DFT results

When In2MoO6 [I-42m] is calculated with mTASK, the theoretical energy band gap is 3.44 eV.
We ran MS1 on Ga$_{2}$MoNaF$_{6}$ [#225] (remark: doubtful) and found that its directional harmonic mean hole mass ⟨1/m$_{h}$*⟩⁻¹ is 7.297 m₀.
When Hg$_{4}$Cd$_{2}$S$_{3}$Se$_{3}$ [#156] (+3.6% isotropic strain within the (0001) plane) is calculated with DFT-r2SCAN, the unit-cell parameter a is 4.432 Å, the cell parameter along the c axis is 20.27 Å, the volumetric mass density is 6.550 g/cm3, the mean nearest-neighbour (NN) spacing is 2.619 Å, the shortest Hg nearest-neighbour distance is 2.592 Å and the distance from Hg to its farthest first-shell neighbor is 2.699 Å.
We ran GFN1-xTB (tight binding) on B$_{8}$P$_{6}$SbAs [#38] and found that its effective mass of electrons is 0.48 m₀.
When V$_{3}$Te$_{2}$Se$_{2}$ [#12] (without spin polarization) is calculated with DFT-PBEsol, the atomic volume is 18.8 Å³/atom.
We ran PBEsol+DMFT on FeLaN$_{2}$ [#152] and found that its largest persistent d-electron local moment in the paramagnet is 2.501 Bohr magnetons and its largest unscreened (instantaneous) d-shell local moment is 2.935 Bohr magnetons.
When TaS2 [R-3m] is calculated with r²SCAN+rVV10 (remark: doubtful: it includes the strain energy of another functional's geometry), the ΔE$_{f}$ is -1.24 eV/atom. Experimentally, TaS2 (phase not stated) has a formation enthalpy of -354 kJ/mol (298.15 K).
We ran MS-PBEl on MoNb$_{2}$S$_{2}$Se$_{4}$ [#156] (uniaxial strain ∥ [11-20]: -1.2%) and found that its D(E) averaged from about 0.2 eV below to about 0.2 eV above E$_{F}$ is 0.563 states/eV per atom.
We ran DFT-PBEsol on Pd$_{5}$VTe [#123] (uniaxial strain ∥ [001]: +1.5%) and found that its theoretical energy band gap is 0.00 eV.
We ran BEEF-vdW on Ru$_{8}$W [#139] and found that its ΔE$_{f}$ is 0.08 eV/atom.
We ran HSE06+D3 on C$_{8}$H$_{20}$Cu$_{2}$I$_{2}$N$_{4}$S$_{4}$ [#2] (+0.75% isotropic strain within the (010) plane) and found that its unit-cell parameter a is 7.484 Å, its lattice parameter b is 8.017 Å, its cell parameter along the c axis is 9.446 Å, its volumetric mass density is 2.259 g/cm3, its mean nearest-neighbour (NN) spacing is 1.286 Å and its shortest N nearest-neighbour distance is 1.007 Å. Experimentally, C8H20Cu2I2N4S4 (P-1) has a = 7.429, b = 8.076, c = 9.614 Å (single crystal, 296 K, single-crystal X-ray diffraction, on the paper's own axes).
When Ti3V3MoCo [Fmm2] is calculated with DFT-PBEsol, the atomic volume is 14.0 Å³/atom.
When MnPd2Co [I4/mmm] is calculated with PET-OMat-S (machine-learned potential), the ΔE$_{f}$ is -0.07 eV/atom.
When Ni$_{2}$Pd$_{4}$Ti$_{2}$B [#139] is calculated with PBEsol+SOC, the theoretical energy band gap is 0.00 eV.
When Ni1 Os2 Pd1 Sn4 Ta4 [I-4] (-1.5% biaxial strain in the (001) plane) is calculated with DFT-r2SCAN, the atomic volume is 19.1 Å³/atom.
When CsGeS$_{3}$ [#2] is calculated with PET-OMat-S (machine-learned potential), the G$_{Hill}$ is 8.79 GPa, the modulus of elasticity (Hill average) is 22.56 GPa, the Voigt-Reuss-Hill Poisson ratio ν$_{VRH}$ is 0.284, the v$_{L}$ (polycrystal) is 3.005 km s⁻¹, the polycrystalline transverse sound velocity is 1.650 km s⁻¹ and the elastic-constant Debye temperature T$_{D}$ is 174.2 K.
We ran PET-OMat-S (machine-learned potential) on Na2MgSnCl6 [R3] and found that its atomic volume is 26.1 Å³/atom.
We ran DFT-PBEsol on L12 PtNi3 [Pm-3m] (+1% biaxial strain in the (111) plane) and found that its theoretical energy band gap is 0.00 eV.
We ran DFT (LDA) on NbZrC$_{2}$ [#164] and found that its atomic volume is 11.8 Å³/atom.
When Ni2Cu [P-3m1] is calculated with DFT-PBEsol, the net magnetization is 0.29 μB per atom.
We ran DFT-r2SCAN on CuCo$_{2}$Ca$_{2}$O$_{5}$ [#38] (+2% isotropic strain within the (001) plane) and found that its unit-cell parameter a is 3.268 Å and its lattice parameter b is 3.900 Å.
We ran vdW-DF3-opt1 on K$_{2}$TeCl$_{4}$Br$_{2}$ [#139] and found that its directional harmonic mean hole mass ⟨1/m$_{h}$*⟩⁻¹ is 1.207 m₀.
We ran DFT-HSE06 on HfCu$_{2}$Te$_{3}$ [#12] (uniaxial strain ∥ [100]: -3.6%) and found that its atomic volume is 24.6 Å³/atom. Measurements on unstrained HfCu2Te3 (C2/m) find a volume of 24.42 Å³/atom (diffraction).
When Ge$_{3}$Sc$_{2}$Se$_{3}$Te$_{3}$ [#160] ((0001) plane strained biaxially by +3.6%, remaining dimensions unchanged) is calculated with rev-vdW-DF2, the D(E) averaged from about 0.4 eV below to about 0.4 eV above E$_{F}$ is 0.290 states/eV per atom, the E$_{strained}$ − E$_{unstrained}$ is 20.54 meV atom⁻¹ and the half-trace of the in-plane stress tensor (compression negative) is 3.275 GPa.